First-principles data

Calculations on beta-tridymite SiO2 (space group P63/mmc) with CHGNet 0.3.0 (machine-learned potential) yield a volume per atom of 17.3 Å³ per atom. Experiment gives SiO2 (P63/mmc) a volume of 15.23 Å³/atom (diffraction).

Calculations on CdLaLi₂ (space group No. 225) with RPBE+D3 yield a bulk modulus of 29 GPa.

Calculations on Ta2CN (space group P4/nmm) (+2% biaxial strain in the (100) plane) with WC yield a density of states within about 0.2 eV of the Fermi energy of 0.359 states/eV per atom, a strain energy E_s of 15.97 meV per atom and a mean in-plane normal stress in the tension-positive convention of 11.44 GPa.

Calculations on Si₂TiO₆ (space group No. 139) with DFT (PBEsol) yield an E_f of -2.11 eV per atom.

With DFT (PBE), we obtain for monoclinic HfO₂ (shear strain of +1.8% between the [100] and [010] directions) a mean NN distance of 2.079 Å, a minimum first-shell coordination distance d_min of Hf of 2.032 Å and a distance from Hf to its farthest first-shell neighbor of 2.275 Å.

With GW (G0W0 from PBE), we obtain for 4H-SiC (input structure in space group P63mc) a calculated band gap of 3.06 eV. As measured, SiC (P63mc) has a band gap of 3.2 eV (4H, 298 K).

Calculations on V₃ZrO₈ (space group No. 115) with DFT (PBEsol) yield a density of states within about 0.4 eV of the Fermi energy of 0.530 states/eV per atom, a spin polarisation in the vicinity of the Fermi level of 92.99 % and a maximum site-projected spin moment of 1.077 Bohr magnetons.

With DFT (PBEsol), we obtain for Ba2FeSnO6 (space group P4/mmm) (-1.5% uniaxial strain along [001]) an average transverse strain of 0.397 %.

With MACE-MPA-0 (machine-learned potential), we obtain for Ti₃VSi₄ (space group No. 47) (+1% (001) biaxial strain) a strain energy E_s of 1.371 meV per atom and a mean in-plane normal stress in the tension-positive convention of 1.535 GPa.

With HSE06@PBE, we obtain for rocksalt AgCl (+2% (001) biaxial strain) a calculated band gap of 2.20 eV. In experiments on unstrained AgCl (Fm-3m), the band gap is 3.2 eV (indirect).

Calculations on GaTlS₂ (space group No. 140) with PET-OMAD-S (machine-learned potential) yield an E_f of -0.61 eV per atom.

Calculations on Ge₂SSe (space group No. 123) with HSE03 (remark: doubtful: the step to a band edge, which was taken from another method's bands, may not hold here) yield a calculated band gap of 0.00 eV. Measurements on Ge2SSe (alloy, Pnma) find a band gap of 1.38 eV (polarised absorption and photoreflectance).

Calculations on Se (space group P3121) with SCAN (remark: doubtful: it relaxed to a cell whose proportions differ from the given one's by over 8%) yield a m_h* (harmonic average over directions) of 0.454 mₑ. In experiments on it, the hole mass is 1.4 m_e (trigonal, density-of-states).

With PET-OMat-S (machine-learned potential), we obtain for Mg2Hg4S5Se (space group P3m1) a bulk modulus of 49 GPa.

With DFT (PBE), we obtain for ZnCdSSe (space group No. 160) a volume per atom of 24.8 Å³ per atom.

With DFT (r2SCAN), we obtain for PbSn₂Si (space group No. 115) (at the lattice parameters of Sn₂GeSi) a lowest Γ-point phonon frequency excluding acoustic modes (imaginary reported as negative) of -29.13 cm⁻¹.